full-Heusler Fe2SiTi by HSE06 -> volume 11.1 Å³/atom
L12 Pd3V, under uniaxial strain of +2.25% in the [111] direction, other dimensions fixed by MEAM (force field) (remark: not the ground state) -> lowest optical phonon at the zone centre (negative if imaginary) 132.2 cm⁻¹
HgNa2Se4Si (I-42m) by BLYP -> volume 26.9 Å³/atom
ZrSnNi4 intermetallic (F-43m), at 2.5 GPa by HSE06 (remark: without LO-TO splitting) -> highest zone-center phonon frequency 361 cm-1
TaPtAl (Imma) by PET-OMat-S (machine-learned potential) -> formation energy -0.64 eV/atom
ordered PbS0.25Se0.5Te0.25 (P4mm) by PBEsol -> volume 29.3 Å³/atom
rubidium scandium cadmium fluoride RbScCdF6 (P312) by mBEEF -> mean electron effective mass 0.71 m_e
yttrium scandium copper oxide YScCu2O4 (P-3m1) by MACE-MPA-0+D3(BJ) (machine-learned potential) -> bulk modulus 125 GPa
BaCaBiF (P4/nmm) by r2SCAN (remark: without LO-TO splitting) -> highest zone-center phonon frequency 221 cm-1
magnesium zinc selenide MgZn2Se3 (P3m1) by PBEsol -> static dielectric constant 9.3
zinc tin oxide Zn2SnO4 (I-42m) by r2SCAN -> density 5.196 g/cm³, mean distance to the nearest neighbour 1.968 Å, lattice constant a 4.583 Å, lattice constant c 9.541 Å, mean distance from the Sn site to its 4 nearest neighbours 1.968 Å; vs lab value: Zn2SnO4 (spinel, Fd-3m): density 6.393 g/cm³ (X-ray density)
NiPt5Fe2 intermetallic (I4/mmm) by BEEF-vdW -> density of states within about 0.2 eV of the Fermi level 1.006 states/eV per atom, spin polarisation near the Fermi level -51.70 %, largest spin moment on one atom 3.215 μB
Al4As3BSb2 (Cm) by r2SCAN -> volume 23.2 Å³/atom
ordered Sc0.5In0.5N (Pmmn) by WC -> calculated band gap 1.69 eV
gamma-N4Si3, under biaxial strain of +1% in the (111) plane by MACE-MPA-0 (machine-learned potential) -> lowest optical phonon at the zone centre (negative if imaginary) 299.5 cm⁻¹
lanthanum tantalum oxide LaTaO4 (I41/amd) by PET-OMat-S (machine-learned potential) -> volume 16.8 Å³/atom; vs lab value: LaTaO4 (Cmc21): volume 13.63 Å³/atom (diffraction)
lead cadmium sulfide Pb5CdS6 (C2/m) by PBEsol -> shear modulus (Hill average) 28.23 GPa, Young's modulus (Hill average) 73.30 GPa, Poisson's ratio (Hill average) 0.298, longitudinal speed of sound in a polycrystal 3.617 km/s, transverse speed of sound in a polycrystal 1.939 km/s
Ag2Cu3Zn intermetallic (P4/mmm) by PET-OMat-S (machine-learned potential) -> shear modulus (Hill average) 27.71 GPa, Young's modulus (Hill average) 76.76 GPa, elastic constant C11 142.2 GPa, elastic constant C12 87.07 GPa, elastic constant C13 107.6 GPa, elastic constant C33 115.2 GPa
lanthanum zinc silicide La2ZnSi (Fm-3m) by r2SCAN -> formation energy -0.49 eV/atom
AsGa6N2P3 (P3m1), under biaxial strain of +2% in the (0001) plane by MACE-MPA-0 (machine-learned potential) -> lowest optical phonon at the zone centre (negative if imaginary) 41.00 cm⁻¹
CaIn4Bi2 (C2/m) by PBEsol -> volume 27.3 Å³/atom
GaB2N2P (I-4m2) by PET-OMat-S (machine-learned potential) -> bulk modulus 192 GPa
ScAgSSe (Cm), -2% biaxial strain in the (010) plane by PBE0 -> calculated band gap 2.32 eV
HfNb5 (Cmmm), at 7.5 GPa by r2SCAN+SOC -> density of states within about 0.2 eV of the Fermi level 1.316 states/eV per atom